PBE+D3(BJ) gives ZrPtSe₄ in P2/m a lattice constant a of 5.889 Å, a lattice constant b of 3.758 Å, a lattice constant c of 6.024 Å, a density of 7.512 g/cm³, a mean distance to the nearest neighbour of 2.584 Å and a β of the conventional cell of 93.20 °.
DFT (PBE) gives YSi₂NbO₈ in I4̄ (-1.2% isotropic strain within the (001) plane) a lattice constant a of 4.713 Å, a lattice constant c of 10.90 Å, a density of 5.018 g/cm³, a mean distance to the nearest neighbour of 1.745 Å, a shortest distance from O to its first shell of neighbours of 1.663 Å and a longest distance from O to its first shell of neighbours of 1.675 Å.
DFT (PBEsol) predicts that ScInAlN₃ in Cm (-3.6% isotropic strain within the (001) plane) has a lattice constant a of 15.59 Å, a lattice constant b of 3.000 Å, a lattice constant c of 5.813 Å, a density of 5.766 g/cm³, a mean distance to the nearest neighbour of 2.052 Å and a shortest distance from N to its first shell of neighbours of 1.928 Å.
Experiment gives CaZrO3 (Pm-3m) a = 4.02 Å (diffraction). Experiment gives CaZrO3 (perovskite type, Pnma) a density of 4.621 g/cm³ (X-ray cell volume). DFT (r2SCAN) gives cubic calcium zirconium oxide in Pm3̄m a lattice constant a of 4.112 Å, a density of 4.283 g/cm³ and a mean distance to the nearest neighbour of 2.226 Å.
Experimentally, unstrained GaSe (hexagonal) has a density of 5.03 g/cm³ (300 K). Experimentally, unstrained GaSe (hexagonal, c = 32.0 A polytype, P63mc) has a = 3.755, c = 31.99 Å. PBE+D3(BJ) gives 4H-gallium(II) selenide (+4.5% isotropic strain within the (0001) plane) a lattice constant a of 3.949 Å, a lattice constant c of 30.82 Å, a density of 4.745 g/cm³, a mean distance to the nearest neighbour of 2.495 Å, a shortest distance from Ga to its first shell of neighbours of 2.460 Å and a longest distance from Ga to its first shell of neighbours of 2.531 Å.
In the lab, RuSe2 (Pa-3) shows a = 5.92 Å (C2 (pyrite type)) and a density of 8.25 g/cm³ (pyrite). DFT (PBEsol) gives RuSe₂ (ruthenium diselenide) in Pa3̄ a lattice constant a of 5.924 Å, a density of 8.277 g/cm³ and a mean distance to the nearest neighbour of 2.463 Å.
DFT (PBE) predicts that YCrCo₄ in Immm has a lattice constant a of 5.005 Å, a lattice constant b of 7.753 Å and a lattice constant c of 8.628 Å.
DFT (PBEsol) predicts that HfZr2NbN4 in Cmmm has a lattice constant a of 6.366 Å, a lattice constant b of 8.993 Å, a lattice constant c of 3.174 Å, a density of 9.318 g/cm³ and a mean distance to the nearest neighbour of 2.233 Å.
DFT (PBEsol) gives ordered ZnS₀.₅Se₀.₅ in P3m1 a lattice constant a of 3.879 Å, a lattice constant c of 19.06 Å, a density of 4.851 g/cm³ and a mean distance to the nearest neighbour of 2.359 Å.
When Sr2IrO4 (K2MgF4 type, I4/mmm) at ambient pressure is measured, a = 3.89, c = 12.92 Å. DFT (PBE) gives Sr₂IrO₄ (distrontium iridium tetroxide) in I4/mmm (under 3 GPa) a lattice constant a of 3.930 Å, a lattice constant c of 12.65 Å, a density of 7.334 g/cm³, a mean distance to the nearest neighbour of 2.121 Å, a shortest distance from Ir to its first shell of neighbours of 1.965 Å and a longest distance from Ir to its first shell of neighbours of 2.070 Å.
DFT (r2SCAN) predicts that Pb₃HfNb₂O₉ in Cmmm (+2.4% isotropic strain within the (001) plane) has a lattice constant a of 5.925 Å, a lattice constant b of 17.68 Å, a lattice constant c of 4.019 Å, a density of 8.914 g/cm³, a mean distance to the nearest neighbour of 2.212 Å and a shortest distance from Hf to its first shell of neighbours of 2.010 Å.
DFT (r2SCAN) gives Ni3In2Sb2 in C2/m a lattice constant a of 12.37 Å, a lattice constant b of 4.104 Å, a lattice constant c of 5.080 Å, a density of 8.542 g/cm³, a mean distance to the nearest neighbour of 2.556 Å and a β of the conventional cell of 101.8 °.
DFT (PBE) gives NaZnHBr₂ in Pmmm (under 5 GPa) a lattice constant a of 3.445 Å, a lattice constant b of 3.643 Å, a lattice constant c of 7.279 Å, a density of 4.529 g/cm³ and a mean distance to the nearest neighbour of 2.360 Å.
DFT (PBE) gives Ni₄Ag₃Sn₁₁ in Amm2 a lattice constant a of 8.618 Å, a lattice constant b of 9.404 Å and a lattice constant c of 9.189 Å.
DFT (PBEsol) predicts that BaSrHf2O6 in P4/mmm has a lattice constant a of 4.125 Å, a lattice constant c of 8.249 Å, a density of 8.020 g/cm³ and a mean distance to the nearest neighbour of 2.224 Å.
DFT (PBEsol) gives ordered Ga₀.₇₅Al₀.₂₅P₀.₅As₀.₅ in Cm a lattice constant a of 13.03 Å, a lattice constant b of 3.927 Å, a lattice constant c of 6.800 Å, a density of 4.340 g/cm³, a mean distance to the nearest neighbour of 2.382 Å and a β of the conventional cell of 100.0 °.